Simulation summary

r2SCAN meta-GGA predicts that 9R-Si in R-3m has a modulus of elasticity in shear of 68 GPa and a Young modulus of 165 GPa. When Si (Fd-3m) is measured, the shear modulus is 64.1 GPa and the Young's modulus is 160 GPa (298 K).
r²SCAN+rVV10 predicts that monoclinic LiSbO2 in P2_1/c has a crystal density of 4.68 g/cc, a decomposition energy (negative if stable) of 13 meV per atom and a crystal binding energy relative to isolated atoms of 4.27 eV per atom.
r2SCAN meta-GGA gives ZnS2 in Pa-3 an E_form of -0.51 eV per atom.
r²SCAN+rVV10 gives tetragonal Be2SeS in I-42d a compression modulus of 90 GPa.
r²SCAN's bands fitted to HSE06's (with spin-orbit coupling) predicts that rhombohedral lithium bismuth telluride (LiBiTe2) in R-3m (temperature: 300, bands: hse06, carriers: holes, doping: 19) has a band gap used in the calculation (HSE06 with spin-orbit coupling) of 0.49 eV.
r²SCAN+rVV10 gives the (101) facet of tetragonal barium bismuth fluoride (Ba2BiF2) in I4/mmm a surface energy γ of 0.49 J m⁻².
r²SCAN+U predicts that KCuFe2O4 in P-6m2 has a maximum magnetic moment on an individual atom of 4.01 Bohr magnetons, a magnetization of 0.00 T and an energy advantage of parallel spin alignment over the best alternative arrangement of -4 meV per magnetic atom.
r2SCAN meta-GGA predicts that monoclinic Cs4Hg3ZnIn4Te12 (001) in C2/c has an ionization potential of 4.64 eV.
r²SCAN, with independent particles gives tetragonal CaDy3Ni6P6O2 in P4mm an imaginary refractive index k of the film at 193 nm of 1.48 and a film refractive index at 193 nm of 1.95.
r²SCAN+rVV10, for the best-conducting or the mean polarisation predicts that monoclinic strontium yttrium oxide (Sr3YO4) in C2/m has a lowest plasmon energy (best-conducting or mean polarization) of 2.15 eV.
HSE06 hybrid DFT gives monoclinic silver plumbite in C2/c an average volume per atom of 18.4 Å3/atom. Experiment gives it a volume of 17.34 Å³/atom (diffraction).
r2SCAN meta-GGA gives orthorhombic Ba3Be4Si4B4O21 in Pmn2_1 a high-frequency relative permittivity of 2.96, a min ω_opt(Γ) of 39 cm⁻¹, a maximum zone-center phonon frequency with LO-TO splitting of 1409 cm⁻¹ and an average frequency of the IR-active modes of 137 cm⁻¹.
r²SCAN+rVV10 predicts that the (11-20) facet of trigonal tin arsenide (Sn2As) in P-3m1 has a workfunction of 4.24 eV.
r2SCAN meta-GGA predicts that orthorhombic chromium vanadate in Cmcm has an E_form of -2.50 eV per atom.
r2SCAN meta-GGA predicts that the (001) facet of orthorhombic cobalt indium phosphide (Co2InP) in Pmmn (treated as non-magnetic) has a surface energy γ of 1.22 J m⁻².
r2SCAN meta-GGA gives Mg6TaO8 in Cmme an average volume per atom of 10.2 Å3/atom.